Calculated properties

At the PBEsol level, the (010) surface of BaNCSCl (space group P21/m) (9.2 Å film) shows a mean nearest-neighbour (NN) spacing of 1.953 angstrom, a height difference between the highest and lowest nuclei in the film of 7.592 angstrom and a separation of the closest pair of atoms of 1.181 angstrom. At the PBE level, the (001) surface of rock-salt RbCl (space group Fm-3m) (6.7 Å film) shows a valence band maximum below the vacuum level of 6.00 eV. At the PBE level, LuAl3O6 (space group Cm) shows a hole effective mass (harmonic mean over directions) of 3.550 m0. At the PBEsol level, Ga4As3Sb(010) (space group Cm) (t_film = 6.1 Å) shows a valence band maximum below the vacuum level of 5.20 eV. At the PBE+D3(BJ) level, WMoS2Se2 (space group P-6m2) shows a calculated largest gap near E_F of 0.582 eV and a calculated electronic gap between occupied and empty levels of 0.582 eV. Measurements on WMoS2Se2 (alloy, P63/mmc) find an optical gap of 1.74 eV (nanostructure, UV-Vis absorbance). At the RPBE level, WMoGeSi3 (space group Amm2) (remark: doubtful: it includes the strain energy of another functional's geometry) shows a ΔE_f of -0.22 eV/atom. According to TPSS, a neutral Si-on-Co antisite in fluorite-type CoSi2 (space group Fm-3m) (24-atom cell) has a mean density of states in a window of roughly ±0.4 eV centred on E_F of 0.246 states/eV per atom. According to PBE, AgAlTe2 (space group I-42d) has an a-axis length of 6.409 angstrom, a c-axis length of 12.24 angstrom, a ρ of 5.153 g/cm³, a mean nearest-neighbour (NN) spacing of 2.698 angstrom and an Al–neighbour distance averaged over the 4 closest atoms of 2.659 angstrom. When it is measured, a = 6.309, c = 11.85 Å (chalcopyrite, 298 K). At the LDA level, a neutral germanium vacancy defect (site 2 of 2) in GeSi2N4 (space group Pm) (periodic cell with 28 atoms) (remark: doubtful: the moment doesn't fit the electron count, so bands are partly filled on this k-mesh) shows a net spin magnetic moment per cell of 3.595 μ_B and a max. atomic spin moment m_s of 0.651 μ_B. At the PBEsol level, the (10-10) surface of CoZnTe2 (space group P-3m1) (14.5 Å film) shows a mean nearest-neighbour (NN) spacing of 2.584 angstrom, a height difference between the highest and lowest nuclei in the film of 13.38 angstrom and a separation of the closest pair of atoms of 2.515 angstrom. At the rSCAN level, the (100) surface of TaNbP2 (space group Imm2) (10.0 Å film) (remark: doubtful: it includes the strain energy of another functional's geometry) shows a surface energy of 2.86 J/m². According to PET-MAD-S 1.6 (machine-learned potential), the (110) surface of TaNbRu2 (space group P4/mmm) (4.3 Å film) has a surface energy of 2.58 J/m². According to PBEsol, Ti2BC(100) (space group P2_1/m) (t_film = 8.7 Å) has a work function Φ of 3.20 eV. At the EAM (force field) level, γ′-Cu3Al(100) (t_film = 8.5 Å) shows a surface energy of 1.17 J/m². At the PBE level, NaYO2 (sodium yttrium oxide) (space group R-3m) shows a ΔE_f of -2.78 eV/atom. At the PBEsol level, the (100) surface of RuCuAl4 (space group I422) (11.9 Å film) shows a work function Φ of 4.18 eV. At the HSE06@PBE level, rhombohedral germanium selenide(11-20) (t_film = 15.7 Å) shows a calculated direct band gap of 0.920 eV. Experimentally, bulk GeSe (orthorhombic layered, Pnma) has a smallest direct gap of 1.21 eV (300 K, photoreflectance). According to HSEsol, In2AsSb(100) (space group Pmn2_1) (t_film = 9.1 Å) has a calculated E_gap of 1.27 eV. Measurements on InAs0.50Sb0.50 (alloy, zinc blende, F-43m) find a band gap of 0.11 eV (film, 5 K, magneto-infrared transmission). At the PBE level, Cu3Sn (space group Pmmn) shows a calculated E_gap of 0.00 eV. Experimentally, Cu3Sn (Cmcm) has a band gap of 0 eV (metallic, no gap). At the SevenNet-l3i5 (machine-learned potential) level, V2TaNbO8 (space group C222) shows an incompressibility of 141 GPa. At the SevenNet-l3i5 (machine-learned potential) level, a substitutional titanium impurity at the zirconium site in anatase-type zirconium dioxide (space group I4_1/amd) (1 out of 10) shows a ΔE_sub of 1.09 eV. According to vdW-DF-C09, a (0001) film of Ag (about 14 Å thick, with Cu for the outermost Ag) has a mean density of states in a window of roughly ±0.2 eV centred on E_F of 0.307 states/eV per atom. According to PBE, fcc titanium(111) (t_film = 4.7 Å) has a mean nearest-neighbour (NN) spacing of 2.662 angstrom, a height difference between the highest and lowest nuclei in the film of 2.066 angstrom and a separation of the closest pair of atoms of 2.662 angstrom. At the PBE level, the (001) face of ZrAs2 (zirconium diarsenide) (space group Pnma) (t_film = 13.7 Å) shows a mean nearest-neighbour (NN) spacing of 2.680 angstrom, a height difference between the highest and lowest nuclei in the film of 12.37 angstrom and a separation of the closest pair of atoms of 2.592 angstrom. According to PBEsol, a substitutional vanadium impurity at the titanium site in HfTi2N3 (space group P-3m1) (1 out of 8) has a mean density of states in a window of roughly ±0.4 eV centred on E_F of 0.379 states/eV per atom, a spin polarization near the Fermi level of 0.96 %, a net spin magnetic moment per cell of 0.269 μ_B and a max. atomic spin moment m_s of 0.283 μ_B. At the rev-vdW-DF2 level, a 2D sheet of WMoSe4 (space group C2/m) (number of layers: 1) shows a valence band maximum below the vacuum level of 5.38 eV. According to LDA, Sc2AlN3(001) (space group Immm) (t_film = 9.2 Å) (remark: doubtful: it includes the strain energy of another functional's geometry) has a surface energy of 2.94 J/m². At the PBEsol level, Hf3Ge2(100) (space group P4/mbm) (t_film = 10.6 Å) shows a mean nearest-neighbour (NN) spacing of 2.688 angstrom, a height difference between the highest and lowest nuclei in the film of 9.229 angstrom and a separation of the closest pair of atoms of 2.599 angstrom. According to r2SCAN, a neutral O interstitial in Rb2SbCl6 (space group Fm-3m) (36-atom cell) (remark: doubtful: the average over energy may be far from the value at the Fermi level itself, and can even change the other way) has a mean density of states in a window of roughly ±0.4 eV centred on E_F of 0.157 states/eV per atom. At the LDA level, a neutral iridium vacancy defect in IrCo3GeSi3 (space group R3) (periodic cell with 32 atoms) shows a calculated electronic gap between occupied and empty levels of 0.000 eV. At the PBEsol level, NaLi4ReO6 (space group C2) shows an effective mass of electrons of 1.80 m0. At the PBE level, a substitutional zirconium impurity at the yttrium site (site 2 of 2) in Y2TaNbO8 (space group C2) (1 out of 4) shows a net spin magnetic moment per cell of 1 μ_B and a max. atomic spin moment m_s of 0.307 μ_B.